DFT results

Task: estimate the r2SCAN+rVV10 result for the BaMoO3(100) [Pm-3m]/LaCuOSe(102) [P4/nmm] interface.
Answer: closest atomic contact across the interface 2.04 Å and interfacial dipole 0.0222 eV

Q: What does r2SCAN+rVV10 give for the LiBr(100) [Fm-3m]/Li3N(11-20) [P6/mmm] interface, coincidence cell 2?
A: The work of separation W_sep is 0.827 J/m2, the closest atomic contact across the interface is 1.93 Å and the interfacial dipole is -0.225 eV.

Q: What does r2SCAN+rVV10 give for the CdF2(110) [Fm-3m]/ZnF2(100) [P4_2/mnm] interface, coincidence cell 3?
A: The work of separation W_sep is 0.797 J/m2, the closest atomic contact across the interface is 2.01 Å and the interfacial dipole is -2.35 eV.

Q: What does r2SCAN+rVV10 with HSE06 band edges give for Pnma Li3PO4(110) on P42/mnm SnO2(101)?
A: The valence band offset Ev(Li3PO4) − Ev(SnO2) is -0.0965 eV and the conduction band offset Ec(Li3PO4) − Ec(SnO2) is 5.01 eV.

Task: estimate the r2SCAN+rVV10 with HSE06 band edges result for Fd-3m NdPt2(100) on F-43m CdS(100) (remark: this method failed a lab check: a barrier's change between two metals on one substrate; 4f levels left out).
Answer: n-type barrier height -0.150 eV and p-type barrier height 2.26 eV

Q: What does r2SCAN+rVV10 with HSE06 band edges give for P-6m2 NbN(10-10) on C2/m Ga2O3(100) (remark: this method failed a lab check: a barrier's change between two metals on one substrate)?
A: The n-type barrier height is 0.976 eV and the p-type barrier height is 3.19 eV.

Task: estimate the r2SCAN+rVV10 with HSE06 band edges result for Cu3Al(100) [Pmmn] on a B6O(10-11) [R-3m] substrate (remark: this method failed a lab check: a barrier's change between two metals on one substrate).
Answer: n-type barrier height 1.43 eV and p-type barrier height 1.37 eV

Q: What does GGA-PBEsol give for Sc6Hf2N [No. 225]?
A: The incompressibility is 70 GPa.

Q: What does r2SCAN+rVV10 with HSE06 band edges give for the SrO(100) [Fm-3m]/GaGeTe(0001) [R-3m] interface?
A: The valence band offset Ev(SrO) − Ev(GaGeTe) is -0.238 eV and the conduction band offset Ec(SrO) − Ec(GaGeTe) is 3.73 eV.

Task: estimate the HSE06 with spin–orbit coupling result for the Si1−xGex (x = 0.75)/Si1−xGex (x = 0.625) heterojunction on Si0.25Ge0.75(001).
Answer: conduction band offset Ec(Si0.375Ge0.625) − Ec(Si0.25Ge0.75) -0.137 eV, valence band offset Ev(Si0.25Ge0.75) − Ev(Si0.375Ge0.625) 0.0812 eV, calculated bandgap of Si0.25Ge0.75 0.925 eV and calculated bandgap of Si0.375Ge0.625 0.869 eV

Q: What does r²SCAN give for Hf7SiO16 [No. 216]?
A: The atomic volume is 10.8 Å³/atom.

Q: What does r²SCAN give for a Pd4P(110) slab [No. 65]?
A: The surface energy σ is 1.36 J/m2.

Q: What does r2SCAN+rVV10 with HSE06 band edges give for MoS2 on WS2?
A: The conduction band offset Ec(MoS2) − Ec(WS2) is -0.356 eV.

Q: What does r2SCAN+rVV10 with HSE06 band edges give for P42/mnm MgF2(100) on Fm-3m NaF(100)?
A: The valence band offset Ev(MgF2) − Ev(NaF) is -1.42 eV and the conduction band offset Ec(MgF2) − Ec(NaF) is -0.628 eV.

Q: What does r2SCAN+rVV10 with HSE06 band edges give for the CaF2(110) [Fm-3m]/BaTiO3(010) [Amm2] interface?
A: The valence band offset Ev(CaF2) − Ev(BaTiO3) is -2.81 eV and the conduction band offset Ec(CaF2) − Ec(BaTiO3) is 3.17 eV.

Q: What does r²SCAN give for a Ta3W2SiB2(102) slab [No. 108]?
A: The surface energy σ is 3.24 J/m2.

Task: estimate the r2SCAN+rVV10 result for Hf2AlN MAX phase [P63/mmc] (partner: Cu(111)).
Answer: DFT (r2SCAN+rVV10) work of adhesion to the copper (111) surface 2.34 J/m2, wetting ratio Wad/2γ with Cu(111) (r²SCAN+rVV10) 0.63 and interfacial energy γ with the copper (111) surface calculated using r2SCAN+rVV10 1.51 J/m2

Task: estimate the HSE06 with spin–orbit coupling result for the GaAs1−xSbx (x = 0.9375)/InxAl1−xAs (x = 0.5625) heterojunction on In0.5Ga0.5As(110).
Answer: conduction band offset Ec(In0.5625Al0.4375As) − Ec(GaAs0.0625Sb0.9375) -0.177 eV, valence band offset Ev(GaAs0.0625Sb0.9375) − Ev(In0.5625Al0.4375As) 1.09 eV, calculated bandgap of GaAs0.0625Sb0.9375 0.395 eV and calculated bandgap of In0.5625Al0.4375As 1.31 eV

Q: What does r2SCAN+rVV10 give for Fe(110) deposited on rhombohedral trifluoride-structured AlF3(01−12)?
A: The interface distance d_int is 1.82 Å.

When Si3N4 (P31c) is measured, the optical gap is 5.6 eV (powder, diffuse reflectance edge).
Task: estimate the r²SCAN result for α-Si3N4 [P31c].
Answer: calculated bandgap energy 5.34 eV

Task: estimate the r2SCAN+rVV10 with HSE06 band edges result for the RbCaF3(100) [Pm-3m]/KCl(100) [Fm-3m] interface.
Answer: valence band offset Ev(RbCaF3) − Ev(KCl) -2.12 eV and conduction band offset Ec(RbCaF3) − Ec(KCl) 0.00155 eV

Task: estimate the r2SCAN+rVV10 result for the NaCl(110) [Fm-3m]/CuInSe2(110) [I-42d] interface, coincidence cell 2.
Answer: work of separation W_sep 0.614 J/m2, closest atomic contact across the interface 2.59 Å and interfacial dipole -1.22 eV

Q: What does r2SCAN+rVV10 give for the ZnO(10-10) [P6_3mc]/ZnP2(001) [P4_32_12] interface?
A: The work of separation W_sep is 1.32 J/m2, the closest atomic contact across the interface is 1.99 Å and the interfacial dipole is -0.162 eV.

Task: estimate the HSE06 with spin–orbit coupling result for the In0.3125Ga0.6875As0.75Sb0.25/In0.125Al0.75Ga0.125As0.625Sb0.375 heterojunction on InP(001).
Answer: conduction band offset Ec(In0.125Al0.75Ga0.125As0.625Sb0.375) − Ec(In0.3125Ga0.6875As0.75Sb0.25) 0.767 eV, valence band offset Ev(In0.3125Ga0.6875As0.75Sb0.25) − Ev(In0.125Al0.75Ga0.125As0.625Sb0.375) 0.265 eV and calculated bandgap of In0.125Al0.75Ga0.125As0.625Sb0.375 1.53 eV

Task: estimate the r2SCAN+rVV10 result for the KCl(100) [Fm-3m]/InGaSb2(100) [P-4m2] [zincblende (110)] interface, coincidence cell 2.
Answer: work of separation W_sep 0.226 J/m2, closest atomic contact across the interface 2.86 Å and interfacial dipole -1.22 eV

Q: What does r2SCAN+rVV10 give for Fm-3m NaBr(110) on I-42d CuGaS2(110)?
A: The work of separation W_sep is 0.390 J/m2, the closest atomic contact across the interface is 2.51 Å and the interfacial dipole is -1.51 eV.

Q: What does r²SCAN give for a film of RhGe on CdSe(000-1)?
A: The interfacial energy is 1.27 J/m2.

Q: What does r2SCAN+rVV10 with HSE06 band edges give for the AlN(0001)A [P6_3mc]/WS2(0001) [P6_3/mmc] interface?
A: The valence band offset Ev(AlN) − Ev(WS2) is -0.606 eV and the conduction band offset Ec(AlN) − Ec(WS2) is 3.53 eV.

Q: What does r2SCAN+rVV10 give for the Co2FeAl(111) [Fm-3m]/BAs(111)A [F-43m] interface, coincidence cell 3?
A: The closest atomic contact across the interface is 2.16 Å and the interfacial dipole is 0.134 eV.

Q: What does r2SCAN+rVV10 give for the BN(110) [F-43m]/La2Zr2O7(110) [Fd-3m] interface?
A: The work of separation W_sep is 1.03 J/m2, the closest atomic contact across the interface is 1.46 Å and the interfacial dipole is 1.90 eV.

Task: estimate the r²SCAN result for Mg4Zn4TeSe5S2 [No. 121].
Answer: magnetization M 0.00 μ_B/atom

Q: What does r²SCAN give for calcium hafnate [No. 148]?
A: The incompressibility is 142 GPa.